First-principles data

La₂ScAlO₆ (space group P4/mmm, No. 123) was studied in WC, where its calculated VBM–CBM gap equals 2.84 eV. ordered Hf₀.₂₅Ti₀.₇₅O₂ (space group Cmmm, No. 65) (under biaxial strain of -3% in the (100) plane) was studied in r2SCAN, where its longest Ti bond length in the first coordination shell equals 1.980 Å and its strain perpendicular to the (100) plane equals 1.212 %. Within PBE, tetragonal PbTiO₃ (space group P4mm, No. 99) (under biaxial strain of +1.2% in the (100) plane) is found to have an atomic volume of 14.2 A^3/atom. Experimentally, unstrained PbTiO3 (P4mm) has a volume of 12.66 Å³/atom (90 K, diffraction). C15 SrPd2 (space group Fd-3m) (on the lattice of SrRh2) was studied in PBEsol, where its average nearest-neighbor distance equals 2.852 Å and its avg. NN distance at the Pd site (6 neighbors) equals 2.696 Å. Ba₂CaReS₆ (space group I4/m, No. 87) (-1% uniaxial deformation along [001]) was studied in PBEsol, where its average transverse strain equals 0.359 %. CoNiAl₂ (space group Pmc2₁, No. 26) was studied in PBEsol, where its atomic volume equals 11.8 A^3/atom. SiC₃ (space group Imm2, No. 44) (+3% uniaxial deformation along [100]) was studied in PBE+D3(BJ), where its hole effective mass mh* harmonically averaged over directions equals 0.543 m_0. ordered K₀.₅Na₀.₅Pt₂Se₁.₅S₁.₅ (space group Cm, No. 8) (under biaxial strain of -1.6% in the (001) plane) was studied in PBE, where its total energy per atom referenced to zero strain equals 4.048 meV/atom and its mean in-plane stress σ∥ (positive = tensile) equals -1.583 GPa. Within WC, a two-dimensional structure of ordered WSe₁.₅S₀.₅ (uniaxial ε = +3% along the shortest lattice translation) is found to have an ionization potential (IP) of 5.42 eV. WSn3S8 (space group R-3m) (-1.6% biaxial strain in the (0001) plane) was studied in PBE, where its unit cell dimension a equals 7.386 Å, its c lattice constant equals 17.98 Å, its theoretical density equals 4.671 g/cm3, its average nearest-neighbor distance equals 2.503 Å, its shortest center-to-vertex distance in the W coordination polyhedron equals 2.423 Å and its longest W bond length in the first coordination shell equals 2.423 Å. Within PBE, CsCl-type CoFe (under biaxial strain of -3.6% in the (001) plane) is found to have a magnetization M of 2.23 μB per atom. Experimentally, unstrained CoFe (ordered CsCl type, Pm-3m) has a saturation moment per atom of 2.5 μB (298 K, atomically ordered, approximate value). Within r2SCAN, Sc₂O₃ (space group R3̄, No. 148) is found to have a theoretical density of 3.724 g/cm3, an average nearest-neighbor distance of 2.058 Å, a unit cell dimension a of 5.385 Å, a c lattice constant of 14.69 Å and a shortest distance between scandium and a neighbouring atom of 2.043 Å. In experiments on Sc2O3 (cubic, Ia-3), the density is 3.85 g/cm³. Within optB88-vdW, Al2SiO5 (space group C2/c) (remark: doubtful: it includes the strain energy of another functional's geometry) is found to have a total energy with respect to the P1̄ structure of 58.52 meV/atom. Fe₅Ni (space group P3̄m1, No. 164) was studied in PBE, where its magnetization M equals 2.24 μB per atom. HfSiO4 (space group Cmmm) was studied in PBE, where its atomic volume equals 10.3 A^3/atom. When HfSiO4 (I41/amd) is measured, the volume is 10.73 Å³/atom (diffraction). K2TaNbO6 (space group P4/mmm) was studied in PBE, where its theoretical density equals 5.696 g/cm3, its average nearest-neighbor distance equals 2.180 Å, its unit cell dimension a equals 5.695 Å, its c lattice constant equals 4.027 Å and its avg. NN distance at the K site (4 neighbors) equals 2.848 Å. Within HSE06, Al₃As₂Sb (space group Imm2, No. 44) (+1.6% uniaxial deformation along [100]) is found to have a calculated VBM–CBM gap of 1.80 eV. NbMoO₅ (space group Amm2, No. 38) (with the lattice vectors of VMoO₅) was studied in HSE06, where its largest on-site spin moment equals 0.349 μB. SrLiSn (space group P6₃/mmc, No. 194) (under biaxial strain of +1.5% in the (0001) plane) was studied in TPSS, where its total energy per atom referenced to zero strain equals 3.091 meV/atom and its mean in-plane stress σ∥ (positive = tensile) equals 1.165 GPa. Within optB88-vdW, Sn₃N₄ (space group P31c, No. 159) (remark: doubtful: it includes the strain energy of another functional's geometry) is found to have a ΔHf of 0.30 eV/atom. defect chalcopyrite ZnGa₂S₄ (space group I4̄, No. 82) was studied in PBEsol, where its atomic volume equals 20.6 A^3/atom. Within r2SCAN+rVV10, h-BN (space group P63/mmc) (-0.75% biaxial strain in the (0001) plane) (remark: without LO-TO splitting) is found to have an ω_max(Γ) of 1410 cm⁻¹. When unstrained BN (hexagonal, AA' stacking, P63/mmc) is measured, the highest zone-centre phonon is 1367 cm⁻¹ (infrared spectroscopy). Within PET-OMat-S (machine-learned potential), BP (space group P6₃/mmc, No. 194) is found to have an atomic volume of 10.4 A^3/atom. When BP (F-43m) is measured, the volume is 11.68 Å³/atom (diffraction). NaInSe2 (space group R-3m) (on the lattice of NaVSe2) was studied in PBE, where its average nearest-neighbor distance equals 2.740 Å and its avg. NN distance at the In site (6 neighbors) equals 2.703 Å. MgGeN₂ (space group R3̄m, No. 166) was studied in GLLB-SC, where its hole effective mass mh* harmonically averaged over directions equals 0.759 m_0. Within r2SCAN, ordered CdSe₀.₄Te₀.₆ (space group R3m, No. 160) is found to have an atomic volume of 32.7 A^3/atom. alpha-Zn3P2 (space group P42/nmc) was studied in PBE+D3(BJ), where its calculated Eg (direct) equals 0.311 eV. In the lab, it shows a band gap of 1.5 eV. α-Sn was studied in PBE, where its Poisson's ratio (Hill) equals 0.259, its Vickers hardness predicted by an empirical model equals 3.186 GPa, its longitudinal acoustic velocity (polycrystalline average) equals 3.465 km/s, its shear sound speed (polycrystalline) equals 1.977 km/s and its Debye characteristic temperature from elastic data equals 197.2 K. As measured, Sn (Fd-3m) has a Debye temperature of 210 K (gray). As measured, Sn (I41/amd) has a Vickers hardness of 0.049 GPa (typical value), a longitudinal speed of sound of 3400 m/s (298 K, approximate typical value) and a transverse speed of sound of 1.67 km/s (polycrystal, 295 K). As measured, Sn (tetragonal, I41/amd) has a Poisson's ratio of 0.33 (298 K). Within r2SCAN+D3(BJ), MgSn₃O₄ (space group Pmm2, No. 25) (at p = 4.5 GPa) is found to have an atomic volume of 15.4 A^3/atom. Within PBEsol, HfZr₅N₆ (space group C2/m, No. 12) (+1.5% uniaxial deformation along [010]) is found to have a longest Zr bond length in the first coordination shell of 2.312 Å and an average transverse strain of -0.406 %. α-quartz SiO₂ (under biaxial strain of -2.4% in the (0001) plane) was studied in PBEsol (remark: without LO-TO splitting), where its ω_max(Γ) equals 1134 cm⁻¹. In experiments on unstrained SiO2 (P3221), the highest zone-centre phonon is 1157 cm⁻¹ (1.5 K, infrared reflectivity fit). YScBN₃ (space group Imm2, No. 44) was studied in MACE-MPA-0 (machine-learned potential) (remark: without LO-TO splitting), where its ω_max(Γ) equals 692 cm⁻¹.